First-principles data

crystal & symmetry & functional & result & lab value \\
\hline
orthorhombic barium cadmium arsenide Ba$_2$CdAs$_2$ & Cmc2$_1$, no. 36 & HSE06+D3 & calculated direct band gap 1.18 eV; theoretical density 5.79 g/cm3; E$_{hull}$ (compound itself excluded from the hull) -49 meV per atom & - \\
cubic potassium barium phosphide KBaP & F-43m, no. 216 & HSE & calculated direct band gap 2.01 eV & - \\
cubic BaSr$_3$Y$_2$Os$_2$O$_{12}$ & Pn-3, no. 201 & HSE & calculated direct band gap 2.03 eV & - \\
rhombohedral strontium scandium oxide Sr$_3$Sc$_4$O$_9$ & R3, no. 146 & HSE & calculated direct band gap 5.17 eV; theoretical density 4.46 g/cm3; E$_{hull}$ (compound itself excluded from the hull) 37 meV per atom & - \\
cubic LiSiB & F-43m, no. 216 & HSE & calculated direct band gap 3.13 eV & - \\
monoclinic K$_2$GeTe$_4$ & P2$_1$/c, no. 14 & HSEsol & calculated direct band gap 1.89 eV; theoretical density 4.27 g/cm3; E$_{hull}$ (compound itself excluded from the hull) 0 meV per atom & K2GeTe4 (monoclinic): density 4.23 g/cm³ (directly measured) \\
monoclinic calcium copper platinum oxide Ca$_7$CuPt$_2$O$_{12}$ & C2, no. 5 & HSE & calculated direct band gap 3.18 eV; calculated electronic band gap E$_g$ with SOC included 3.11 eV & - \\
trigonal Ga$_2$SeS & P-3m1, no. 164 & HSE & calculated direct band gap 2.27 eV & - \\
tetragonal indium aluminum phosphide In$_2$AlP$_3$ & I-4m2, no. 119 & HSE & calculated direct band gap 2.10 eV & - \\
tetragonal LaZnPO & P4/nmm, no. 129 & HSE & calculated direct band gap 1.48 eV; theoretical density 5.73 g/cm3; E$_{hull}$ (compound itself excluded from the hull) -102 meV per atom & band gap 1.5 eV (approximate) \\
monoclinic rubidium tungsten oxide Rb$_2$W$_2$O$_7$ & C2/c, no. 15 & HSE & calculated direct band gap 6.10 eV; calculated electronic band gap E$_g$ with SOC included 6.01 eV & - \\
Sr5Mn5O13 & P4/m & HSE & calculated direct band gap 2.20 eV; theoretical density 5.44 g/cm3; E$_{hull}$ (compound itself excluded from the hull) 7 meV per atom & - \\
orthorhombic aluminum vanadium oxide Al$_2$VO$_5$ & Cmcm, no. 63 & HSE & calculated direct band gap 2.25 eV & - \\
rhombohedral calcium magnesium telluride CaMgTe$_2$ & R-3m, no. 166 & r2SCANh & calculated direct band gap 3.58 eV; theoretical density 4.54 g/cm3; E$_{hull}$ (compound itself excluded from the hull) 53 meV per atom & - \\
RbSnS3 & P-1 & HSE & calculated direct band gap 2.76 eV; calculated electronic band gap E$_g$ with SOC included 2.51 eV & - \\
CaIrF6 & R-3 & HSE & calculated direct band gap 2.20 eV & - \\
monoclinic Bi$_3$SbS$_6$ & P2$_1$/m, no. 11 & HSE & calculated direct band gap 1.63 eV & - \\
beta-FeSi$_2$ & - & HSEsol & calculated direct band gap 1.75 eV; theoretical density 5.24 g/cm3; E$_{hull}$ (compound itself excluded from the hull) -68 meV per atom & smallest direct gap 0.89 eV (beta-FeSi2, single crystal, 80 K, photoconductivity), density 5.06 g/cm³ (X-ray) \\
trigonal NiAsO$_3$ & P-31m, no. 162 & r2SCAN+U & calculated direct band gap 2.96 eV & - \\
Ca3Si2P4 & P21/c & HSE & calculated direct band gap 1.53 eV & - \\
monoclinic mercury cadmium zinc telluride Hg$_2$Cd$_2$ZnTe$_5$ & C2, no. 5 & HSE & calculated direct band gap 1.00 eV & - \\
monoclinic Mg$_5$SeS$_4$ & C2/m, no. 12 & HSE & calculated direct band gap 3.50 eV & - \\
Ca$_3$PCl$_3$ perovskite & - & HSE & calculated direct band gap 2.78 eV & - \\
RbCu2VS4 & Ama2 & HSE & calculated direct band gap 2.23 eV; calculated electronic band gap E$_g$ with SOC included 2.14 eV & band gap 1.45 eV (optical measurement) \\